Mg<sub>2</sub>IrIn (F-43m) by r²SCAN -> incompressibility 108 GPa
pyrite-type SnN<sub>2</sub> by r²SCAN -> incompressibility 211 GPa; vs measured: bulk modulus 219 GPa
Ga<sub>2</sub>Si<sub>2</sub>O<sub>7</sub> (C2/c) by r2SCAN+rVV10 -> incompressibility 132 GPa
LiTaO<sub>2</sub> (P6<sub>3</sub>/mmc) by r2SCAN+rVV10 -> incompressibility 181 GPa
SbTeSe<sub>3</sub> (P-1) by r2SCAN+rVV10 -> incompressibility 26 GPa
CaCu(SeO3)2 (C2/c) by r2SCAN+U -> incompressibility 58 GPa
ZnSnN2 (P3m1) by r²SCAN -> incompressibility 178 GPa
strontium orthogermanate (Sr<sub>2</sub>GeO<sub>4</sub>) (P2<sub>1</sub>/c) by r²SCAN -> incompressibility 88 GPa